First-principles data

[DFT-PBE] ilmenite NiTiO3 (R-3): ΔHf = -2.08 eV atom⁻¹; vs measured: formation enthalpy = -1201 kJ/mol (298 K)
[DFT (LDA)] fluorite-type Ga2Au: single-crystal elastic constant C33 = 115 GPa, single-crystal elastic constant C44 = 26.7 GPa, single-crystal elastic constant C66 = 26.7 GPa
[revPBE+D3] 2H-ZnS: electronic contribution to the dielectric constant = 5.74; vs measured: ZnS (F-43m): electronic permittivity = 5.13
[HSE06+D3] inverse spinel In2MgS4 (Imma): theoretical Eg (direct) = 2.22 eV
[DFT-HSE06] cubic CdF2: ΔHf = -2.32 eV atom⁻¹; vs measured: formation enthalpy = -2.408 eV/atom (298 K)
[BLYP] fluorite-type CoSi2 (Fm-3m): unit-cell edge length a = 5.435 Å; vs measured: a = 5.36 Å (fluorite, 298 K)
[rVV10] sursassite Mn2Al3Si3O14H3: single-crystal elastic constant C33 = 264 GPa, single-crystal elastic constant C44 = 55.5 GPa, single-crystal elastic constant C66 = 84.0 GPa
[vdW-DF3-opt2] TbN (Fm-3m): isotropic modulus of rigidity = 128 GPa, orientation-averaged Young's modulus = 307 GPa, polycrystalline Poisson's ratio ν = 0.200, single-crystal elastic constant C11 = 360 GPa, single-crystal elastic constant C12 = 75.2 GPa, single-crystal elastic constant C13 = 75.2 GPa
[BEEF-vdW] scheelite-type WPbO4: isotropic modulus of rigidity = 23.3 GPa, orientation-averaged Young's modulus = 62.0 GPa, polycrystalline Poisson's ratio ν = 0.331, single-crystal elastic constant C11 = 95.6 GPa, single-crystal elastic constant C12 = 54.1 GPa, single-crystal elastic constant C13 = 43.6 GPa
[r2SCANh] In2BP3O12 (P63/m), at the r²SCAN equilibrium geometry: theoretical band gap = 5.81 eV
[DFT-r2SCAN] hexagonal AlCe3: ΔHf = -0.21 eV atom⁻¹; vs measured: formation enthalpy = -22 kcal/mol (298 K)
[OFR2] alpha-Cr: isotropic modulus of rigidity = 137 GPa, orientation-averaged Young's modulus = 317 GPa, polycrystalline Poisson's ratio ν = 0.162, single-crystal elastic constant C11 = 414 GPa, single-crystal elastic constant C12 = 27.3 GPa, single-crystal elastic constant C13 = 27.3 GPa; vs measured: shear modulus = 110 GPa (298 K), Young's modulus = 289 GPa (293 K), Poisson's ratio = 0.21 (polycrystal, 295 K), C11 = 350 GPa (bcc, single crystal, 298 K), C12 = 67.8 GPa (bcc, single crystal, 298 K)
[DFT (LDA)] MgCu2-type V2Zr: magnetic moment = 0.00 μB/atom
[DFT-PBE] chalcopyrite FeAgSe2: site-resolved spin magnetic moment of Fe = 3.09 μ_B
[PBE0] NiSO4·H2O (C2/c): site-resolved spin magnetic moment of Ni = 1.75 μ_B
[DFT-PBE] B1 CaSe: TO(Γ) frequency = 169 cm^-1; vs measured: zone-centre TO phonon = 168 cm⁻¹
[r2SCAN0] zircon-type YPO4: unit-cell edge length a = 6.871 Å, length of lattice vector c = 5.997 Å; vs measured: a = 6.88, c = 6.019 Å (xenotime (zircon-type) tetragonal, 300 K, powder XRD)
[vdW-DF2] spinel Cr2ZnO4 (remark: in its own antiferromagnetic order): magnetic moment = 0.00 μB/atom
[r2SCAN+D3] RbClO3 (R3m): highest vibrational frequency at Γ including longitudinal-transverse optical splitting = 1024 cm^-1
[BLYP] BiMg2VO6 (Pnma): electronic contribution to the dielectric constant = 3.86
[vdW-DF3-opt2] CdCl2-type NiI2 (R-3m): site-resolved spin magnetic moment of Ni = 1.18 μ_B; vs measured: ordered moment = 1.6 μB (for Ni, 4.2 K, neutron diffraction)
[HSEsol, Reuss's bound, as under hydrostatic pressure] tetragonal Pb2CsBr5 (I4/mcm): K0 = 13 GPa; vs measured: bulk modulus = 11.5 GPa (tetragonal layered, high-pressure diffraction)
[revPBE+D3] AgCd2GaS4 (Pmn21): ΔHf = -0.56 eV atom⁻¹
[DFT-r2SCAN] stannite-type SnCdCu2Se4: ΔHf = -0.45 eV atom⁻¹